ordered In₀.₇₅Ga₀.₂₅P (space group Cm), -1% axial strain in the [001] direction / r²SCAN / calculated electronic band gap: 1.03 eV; vs experiment: In0.75Ga0.25P (P63mc): band gap = 1.6 eV (nanostructure, 10 K, photoluminescence assigned to band-to-band emission)
ordered Hf₀.₅Ti₀.₅Ge₀.₅Si₁.₅ (space group C2), ε_biax = -1.2% in the (001) plane / PW91 / electronic DOS in a window of about ±0.2 eV centered on the Fermi energy: 0.351 states/eV per atom
ScCl3 (space group R-3), +3% biaxial strain in the (0001) plane / PBE+D3(BJ) / average volume per atom: 27.1 Å^3/atom; vs experiment: unstrained ScCl3 (R-3): volume = 26.11 Å³/atom (293 K, diffraction)
ordered Sn₀.₅Ge₀.₅Se (space group Pmn2₁) / vdW-DF / calculated minimum direct band gap: 1.063 eV
nevskite (BiSe) (space group P-3m1), +1% biaxial strain in the (0001) plane, other dimensions held / r2SCAN+D3(BJ) / mean nearest-neighbour distance: 2.935 angstrom / minimum first-shell distance around Se: 2.870 angstrom / d_max from Se to its first coordination shell: 3.111 angstrom
NaHgP (space group P6₃mc) / PET-OMAD-S (machine-learned potential) / lowest zone-center optical phonon frequency (negative if imaginary): 23.23 cm-1
TiLi₂Al (space group Fm-3m) / GGA-PBEsol / second-order elastic constant C44: 77.03 GPa / Poisson's ratio νH in the Hill approximation: 0.185 / longitudinal acoustic velocity (polycrystalline average): 7.092 km/s / polycrystalline shear wave velocity: 4.410 km/s / Debye temperature from elastic constants: 593.9 K
Be₃B₂O₆ (space group P4₂/mnm) / TASK / calculated electronic band gap: 9.99 eV
Cu₂AuSn (space group Fm-3m) / PET-OMat-S (machine-learned potential) / average volume per atom: 16.2 Å^3/atom
Sr₃Ti₂RuO₉ (space group P4/mmm) / GGA-PBEsol / electronic DOS in a window of about ±0.4 eV centered on the Fermi energy: 0.218 states/eV per atom / spin polarization around the Fermi energy: 6.25 % / highest spin moment of any atom: 0.294 μB
Bi2ScAlO6 (space group P-6m2) / GGA-PBEsol / CBM effective mass: 0.29 m0
ordered PbZr₀.₅Ti₀.₅O₃ (space group Amm2) / MACE-MPA-0 (machine-learned potential) (remark: doubtful: it relaxed to a cell whose proportions differ from the given one's by over 8%) / average volume per atom: 14.9 Å^3/atom
dhcp Al (space group P6₃/mmc) / PBE+SOC / electronic DOS in a window of about ±0.2 eV centered on the Fermi energy: 0.407 states/eV per atom
PbSrSn₂O₆ (space group P4/mmm) / GGA-PBE / lowest zone-center optical phonon frequency (negative if imaginary): -88.28 cm-1
Ga₅AlSb₆ (space group C222) / GGA-PBE / cell length a: 6.219 angstrom / lattice parameter b: 18.65 angstrom / c-axis length: 6.221 angstrom / density: 5.090 g/cm³ / mean nearest-neighbour distance: 2.692 angstrom
Cu3ZnS4 (space group P3m1) / DFT-LDA / electronic DOS in a window of about ±0.2 eV centered on the Fermi energy: 0.601 states/eV per atom
Ge₂O₃H₂ (space group R-3), strained +1.5% in shear between [11-20] and [1-100] / rev-vdW-DF2 / CBM effective mass: 1.05 m0
ordered W₀.₇₅Mo₀.₂₅SSe (space group P3m1), -1.2% axial strain in the [1-100] direction / PBE+D3(BJ) / average volume per atom: 18.4 Å^3/atom
ferroelectric NaNO₂ / HSE06@PBE / calculated minimum direct band gap: 4.605 eV; vs experiment: optical gap = 3.14 eV (single crystal, 298 K, approximate, optical absorption edge)
AuAg₁₂In₃ (space group Pmmm), under uniaxial strain of +1.6% in the [010] direction, other dimensions fixed / GGA-PBEsol / electronic DOS in a window of about ±0.4 eV centered on the Fermi energy: 0.289 states/eV per atom / elastic strain energy: 1.983 meV/atom / uniaxial stress (tension positive): 2.254 GPa
ordered Ta₀.₅Nb₀.₅C (space group R-3m), +0.75% axial strain in the [0001] direction / GGA-PBEsol (remark: without LO-TO splitting) / ω_max(Γ): 668 cm-1
Cd2SSe (space group P3m1), +3% uniaxial strain along [0001] / GGA-PBE (remark: without LO-TO splitting) / ω_max(Γ): 239 cm-1
AuCuGa₂O₄ (space group P-6m2), P = 9 GPa / GGA-PBEsol / cell length a: 2.926 angstrom / c-axis length: 11.78 angstrom / density: 8.823 g/cm³ / mean nearest-neighbour distance: 1.922 angstrom
NaAg3I4 (space group P-43m), -1.5% biaxial strain in the (001) plane / GFN1-xTB (tight binding) / CBM effective mass: 0.27 m0